Computed values

AlBAs2 [R3m], neutral arsenic vacancy (VAs) (next to 1 Al and 3 B), 28-atom cell; MS2; calculated maximum bandgap in the neighbourhood of the Fermi energy 0.800 eV; calculated energy gap between occupied and unoccupied states 0.000 eV
ordered Zr0.75Hf0.25O2 [Amm2]; PW91; calculated maximum bandgap in the neighbourhood of the Fermi energy 4.121 eV; calculated energy gap between occupied and unoccupied states 4.121 eV
ordered K0.5Rb0.5H [P4/mmm]; DFT-HSE06; calculated maximum bandgap in the neighbourhood of the Fermi energy 3.323 eV; calculated energy gap between occupied and unoccupied states 3.323 eV
MoSSe [P-6m2], molybdenum-site chromium (CrMo) (next to 6 S), under -0.75% of biaxial strain in the (0001) plane, 12.5% Cr; optB88-vdW (remark: doubtful); calculated maximum bandgap in the neighbourhood of the Fermi energy 0.652 eV; calculated energy gap between occupied and unoccupied states 0.652 eV [experiment: MoSSe (P3m1): band gap = 1.96 eV (film, 1 layer, 13 K, scanning tunnelling spectroscopy)]
Sn4ZrS10 [P-3m1], neutral sulfur vacancy (VS) (site 3 of 5), 45-atom cell; HSE06@PBE; calculated maximum bandgap in the neighbourhood of the Fermi energy 1.530 eV; calculated energy gap between occupied and unoccupied states 1.530 eV
HgCd4Se2Te3 [Imm2], neutral selenium vacancy (VSe) (site 2 of 2), 30-atom cell; DFT-PBEsol; calculated maximum bandgap in the neighbourhood of the Fermi energy 0.756 eV; calculated energy gap between occupied and unoccupied states 0.756 eV
PbMoO4 [C2/c], neutral Pb vacancy, 24-atom cell; DFT (LDA); calculated maximum bandgap in the neighbourhood of the Fermi energy 1.781 eV; calculated energy gap between occupied and unoccupied states 0.456 eV
SnSiGeO6 [P1], neutral oxygen vacancy (VO) (site 5 of 6), 27-atom cell; PBE+D3(BJ); calculated maximum bandgap in the neighbourhood of the Fermi energy 3.025 eV; calculated energy gap between occupied and unoccupied states 3.025 eV
ZrSiC2 [R3m], neutral antisite carbon on the zirconium sublattice (CZr), under +3.6% of biaxial strain in the (0001) plane (on the ordered crystal's own axes), 28-atom cell; HSE06@PBE (remark: doubtful); calculated maximum bandgap in the neighbourhood of the Fermi energy 0.884 eV
Al2InScN4 [I-4], indium-site silicon (SiIn), under -1% of biaxial strain in the (001) plane, 1 in 4; DFT-PBE; calculated maximum bandgap in the neighbourhood of the Fermi energy 2.784 eV; calculated energy gap between occupied and unoccupied states 0.000 eV
SnTi2Pb3O9 [P4mm]; LDA+U; calculated maximum bandgap in the neighbourhood of the Fermi energy 1.854 eV; calculated energy gap between occupied and unoccupied states 1.854 eV
ordered PbS0.5Se0.5 [P4/nmm], neutral antisite sulfur on the selenium sublattice (SSe), 32-atom cell; HSE06@PBE; calculated maximum bandgap in the neighbourhood of the Fermi energy 0.556 eV; calculated energy gap between occupied and unoccupied states 0.556 eV [experiment: undoped PbS0.5Se0.5 (alloy, Fm-3m): band gap = 0.33 eV (300 K)]
AlGa2InP4 [P-4m2], phosphorus-site nitrogen (NP) (next to 2 Al and 2 Ga), 1 in 16; DFT-HSE06; calculated maximum bandgap in the neighbourhood of the Fermi energy 1.565 eV; calculated energy gap between occupied and unoccupied states 1.565 eV
21R-SiC [R3m]; LAK; calculated maximum bandgap in the neighbourhood of the Fermi energy 2.663 eV; calculated energy gap between occupied and unoccupied states 2.663 eV [experiment: band gap = 2.86 eV (21R, exciton energy gap, at 4.2 or 6 K)]
In4Se3S [P3m1]; HSE06@PBE; calculated maximum bandgap in the neighbourhood of the Fermi energy 0.994 eV; calculated energy gap between occupied and unoccupied states 0.994 eV
GaBNP [P-6m2], C substituting for N, 1 in 9; RPBE+D3; calculated maximum bandgap in the neighbourhood of the Fermi energy 0.231 eV; calculated energy gap between occupied and unoccupied states 0.231 eV